DFT results

Formula; Space group; System; Functional; Result; experimental value
Rb2SrOsO6; Fm-3m; -; DFT-PBEsol; incompressibility 79 GPa; -
beta-V2O5; P21/m; -1.2% biaxial strain in the (001) plane; DFT (LDA); calculated direct band gap 1.702 eV; unstrained V2O5 (Pmmn): smallest direct gap = 2.3 eV (powder, diffuse reflectance)
Pb3Sn3S4Se2; P3m1, #156; +1% uniaxial strain along [0001]; B3PW91; calculated direct band gap 0.926 eV; -
In4AlP4Sb; Imm2, #44; -; TPSSh; calculated band gap Eg 0.91 eV; -
CaMg2Ga2N4; Cm, #8; -; DFT-PBEsol; static k value 17.7; -
BaCdOPo; P6_3mc, #186; -; r2SCAN+D3(BJ)-ATM; electron effective mass 0.13 m_e; -
SrCuGe; P6_3/mmc, #194; +0.8% biaxial strain in the (11-20) plane; hybrid DFT (HSE06); lowest zone-center optical phonon frequency (negative if imaginary) 65.15 cm^-1; -
AgCo2Al3; P4/mmm, #123; -; DFT-PBEsol; formation energy per atom -0.45 eV atom⁻¹; -